DFT results

Compound & Space group & Case & Method & Remark & Result & expt. \\
\hline
Sr3BPO3 & P63/mmc & - & r2SCAN+D4 & - & total (electronic + ionic) dielectric constant 11.7 & - \\
rocksalt NTh & #225 & - & GGA-PBEsol & - & density of states within about 0.2 eV of the Fermi energy 0.471 states/eV per atom; avg. Fermi velocity v$_{F}$ 7.321 10⁵ m/s; Voigt–Reuss–Hill shear modulus 90.88 GPa; Young's modulus E in the Hill approximation 235.7 GPa; elastic stiffness c11 365.4 GPa; elastic stiffness c12 107.1 GPa & - \\
Mo$_{2}$Nb$_{4}$Ti$_{3}$ & #164 & - & PET-OMAD-S (machine-learned potential) & - & V/N 16.4 Å³ per atom & - \\
InScSe$_{2}$ & #160 & - & AM05 & - & density of states within about 0.2 eV of the Fermi energy 0.059 states/eV per atom & - \\
orthorhombic AgCNS & Pnnm & -2% biaxial strain in the (001) plane & M05-2X & - & calculated direct band gap 6.022 eV & - \\
N$_{2}$OZr$_{2}$ & #139 & - & LDA & - & V/N 17.3 Å³ per atom & - \\
Ba$_{2}$H$_{8}$PdPt & #12 & - & MS1 & - & V/N 14.5 Å³ per atom & - \\
Cd2SiTe4 & I-42m & - & GAM & - & total (electronic + ionic) dielectric constant 12.5 & - \\
LaO$_{8}$ScV$_{2}$ & #119 & - & GGA-PBEsol & - & shear sound speed (polycrystalline) 3.122 km s⁻¹; Debye temperature from elastic constants 441.3 K & - \\
AgInNi$_{2}$ & #194 & - & SevenNet-0 (machine-learned potential) & - & elastic stiffness c44 15.63 GPa; Poisson's ratio ν$_{H}$ in the Hill approximation 0.418; longitudinal wave speed c$_{L}$ in a polycrystal 3.873 km s⁻¹; shear sound speed (polycrystalline) 1.456 km s⁻¹; Debye temperature from elastic constants 197.7 K & - \\
Sc3ZnAl3Si2 & P-62m & - & GGA-PBEsol & - & formation energy per atom -0.61 eV/atom & - \\
CaS$_{2}$ & #140 & - & GGA-PBEsol & - & softest optical mode frequency at q = 0 (negative if unstable) 86.77 1/cm; average high-frequency dielectric constant 6.569; long-wavelength index of refraction (isotropic average) 2.563 & - \\
CdSiN2 & I-42d & +2.4% biaxial strain in the (001) plane & r2SCAN+D4 & without LO-TO splitting & highest optical phonon frequency at Γ 917 1/cm & - \\
Mn4S3Se & Cm & on the lattice of Cd4S3Se & PBEsol+DMFT & - & long-time d-shell moment in the paramagnet (maximum over sites) 4.843 μ_B; largest instantaneous d-shell moment m$_{inst}$ 4.859 μ_B & - \\
tetragonal GeO$_{2}$ & - & - & r²SCAN & without LO-TO splitting & highest optical phonon frequency at Γ 855 1/cm & highest zone-centre phonon 873 cm⁻¹ (rutile-type, 300 K, micro-Raman spectroscopy) \\
AsSiSrZn$_{2}$ & #107 & - & HSE & - & softest optical mode frequency at q = 0 (negative if unstable) 39.46 1/cm & - \\
Sn4PbSe5 & I4/m & at 8 GPa & r²SCAN & - & V/N 24.6 Å³ per atom & - \\
CoInRuSc & #216 & - & GAM & - & elastic stiffness c44 85.28 GPa; Poisson's ratio ν$_{H}$ in the Hill approximation 0.270; longitudinal wave speed c$_{L}$ in a polycrystal 5.228 km s⁻¹; shear sound speed (polycrystalline) 2.936 km s⁻¹; Debye temperature from elastic constants 383.8 K & - \\
MgPdZn$_{2}$ & #139 & - & HSE & without LO-TO splitting & highest optical phonon frequency at Γ 276 1/cm & - \\
As$_{3}$KMg$_{4}$ & #166 & - & GGA-PBEsol & - & calculated direct band gap 0.750 eV & - \\
LaCuSe2 & R-3m & - & rev-vdW-DF2 & - & formation energy per atom -1.12 eV/atom & - \\
Au$_{2}$ScTi & #123 & - & HSE & - & magnetic moment per atom 0.41 μB per atom & - \\
Ba$_{2}$IrO$_{6}$Pd & #225 & in the unit cell of Ba$_{2}$IrNiO$_{6}$ & HISS & - & magnetic moment per atom 0.50 μB per atom & - \\
CdS$_{3}$SeZn$_{3}$ & #160 & - & HSE & - & lattice parameter a 3.957 Å; c-axis lattice parameter 39.10 Å; mass density 4.545 g/cm3; mean nearest-neighbor separation 2.389 Å; shortest center-to-vertex distance in the Se coordination polyhedron 2.446 Å; longest Se–neighbour distance in the first coordination sphere 2.469 Å & - \\
Pd$_{8}$Te & #139 & +2% axial strain in the [001] direction & GGA-PBEsol & - & density of states within about 0.2 eV of the Fermi energy 1.028 states/eV per atom; elastic strain energy 1.348 meV atom⁻¹; uniaxial stress σ (positive in tension) 1.573 GPa & - \\
Mo2WSe6 & Cm & - & GFN1-xTB (tight binding) & doubtful: it relaxed to a cell whose proportions differ from the given one's by over 8% & softest optical mode frequency at q = 0 (negative if unstable) 83.63 1/cm & - \\
Zr5Si & R32 & on the lattice of Ti5Si & HSE & - & calculated band-gap energy 0.00 eV & - \\
MoPAs & Cmc21 & - & HISS & - & calculated band-gap energy 0.00 eV & - \\
BiInO$_{4}$ & #65 & - & r2SCAN+D3(BJ) & - & formation energy per atom -1.34 eV/atom & - \\
CHgN$_{2}$ & #14 & -2.4% axial strain in the [001] direction & r2SCAN+rVV10 & - & calculated direct band gap 2.338 eV & - \\
AsIn$_{3}$P$_{2}$ & #21 & - & r²SCAN & - & harmonic mean of the directional hole effective masses 0.121 m0; maximum phonon frequency at Γ (simulation cell) 323.6 1/cm & - \\
BaCa$_{2}$S$_{6}$Sr$_{3}$ & #8 & - & GGA-PBEsol & doubtful & effective mass of electrons 0.41 m0 & - \\